DFT results

In2GaAl2As5 (space group Cm), (010) surface, 8.3 Å film by DFT (PBEsol) => E_surf 0.64 J m⁻²
gallium phosphide (GaP), (110) surface, film thickness 13.6 Å by HSE06@PBE => electron affinity 4.10 eV; vs experimental value: electron affinity 3.74 eV ((110) face, photoemission ionisation energy less the band gap)
LaYTa2O8 (space group P2), Nb substituting for Ta (site 2 of 2), 1 in 4 by HSE06@PBE => computed largest gap near EF 5.646 eV, computed energy gap between occupied and unoccupied states 5.646 eV
PbSnSSe(112̄0) surface (space group P3m1), film thickness 8.2 Å by r2SCAN meta-GGA => electron affinity 3.68 eV
gallium aluminum oxide GaAl₃O₆ (space group R3) by DFT (PBEsol) => computed largest gap near EF 4.468 eV, computed energy gap between occupied and unoccupied states 4.468 eV; vs experimental value: GaAl3O6 (alloy, R-3c): band gap 7.88 eV (film, XPS energy-loss onset)
NaLiTa2O6 (space group R3) by MACE-MPA-0 (machine-learned potential) => volume 12.5 Å³/atom
Si3CGe2 (space group P3m1), neutral Ge vacancy (site 2 of 2), 24-atom cell by r2SCAN meta-GGA => average DOS within approximately ±0.4 eV of the Fermi level 0.232 states/eV per atom
zincblende aluminum phosphide(110) surface (space group F4̄3m), film thickness 5.8 Å by MS2 => computed electronic band gap 0.66 eV; vs experimental value: bulk AlP (F-43m): band gap 2.45 eV (300 K)
SnGeSi₆C₈ (space group Cm) by PET-MAD-S 1.6 (machine-learned potential) => formation energy -0.05 eV per atom
rammelsbergite (NiAs2) (space group Pnnm), (100) surface, 7.0 Å film by DFT (PBE) => work function 4.78 eV
indium gallium aluminum nitride InGaAl₂N₄ (space group P3m1), (112̄0) surface, film thickness 6.5 Å by DFT-LDA => computed direct gap Eg,dir 1.389 eV
BiTaSe4 (space group P2/m) by PBE+D3(BJ) => average layer spacing d_avg 5.829 Å
tantalum titanium boride TaTiB₂ (space group R3̄m), (101̄0) surface, film thickness 4.7 Å by DFT (PBE) => work function 3.72 eV
WMoS₂Te₂ (space group P6̄m2), V_Te⁰, 24-atom supercell, referenced to the pure elements by MACE-MPA-0+D3(BJ) (machine-learned potential) => defect formation energy 1.75 eV
intermetallic NiFe(101̄1) surface (space group R3̄m), film thickness 8.5 Å by DFT (PBEsol) => work function 4.75 eV
Nb₆AlSiC₄ (space group P6̄m2), V_Nb⁰ (site 1 of 3), 48-atom supercell, referenced to the pure elements by DFT (PBE) => defect formation energy 3.61 eV
Pt₄GeSi₃ (space group Pm) by DFT (PBE) => formation energy -0.61 eV per atom
silicon carbide (SiC) (space group I4̄m2), B_C, 25% B doping, +0.5% biaxial strain in the (001) plane by r2SCAN meta-GGA => computed largest gap near EF 1.220 eV, computed energy gap between occupied and unoccupied states 0.000 eV; vs experimental value: undoped SiC (6H, P63mc): band gap 3.0 eV (UV-Vis-NIR transmission)
intermetallic RuCoGaAl(110) surface (space group P4mm), film thickness 8.4 Å by SevenNet-0 (machine-learned potential) => E_surf 1.92 J m⁻²
red lead (Pb₃O₄), V_O⁰ (site 2 of 2), O-rich limit, 28-atom supercell by PW91 => defect formation energy 1.72 eV
2H-NbS2 (space group P63/mmc) by PBE+D3(BJ) => average DOS within approximately ±0.2 eV of the Fermi level 0.867 states/eV per atom
intermetallic Ru₂NiAl₃(010) surface (space group Cmmm), film thickness 6.2 Å by MACE-MPA-0 (machine-learned potential) => E_surf 2.10 J m⁻²
L12 Ni3Pd (space group Pm-3m), (111) surface, 4.2 Å film by DFT (PBE) => work function 5.05 eV
Ga₄Sb₃P (space group P4̄3m) by PET-MAD-S 1.6 (machine-learned potential) => frequency of the highest optical mode at Γ in the computed cell 301.1 1/cm, GaSb–GaP mixing energy (F4̄3m endmembers as reference) 51.67 meV atom⁻¹